Calculated properties

PET-OMAD-S (machine-learned potential) gives hexagonal BaCuBi in P6̄m2 an atomic volume of 29.9 Å^3/atom. Measurements on BaCuBi (P63/mmc) find a volume of 30.43 Å³/atom (diffraction).

PET-MAD-S 1.6 (machine-learned potential) predicts that cubic Ba₆SnS₈ in Fm3̄m has an E_f of -2.06 eV per atom.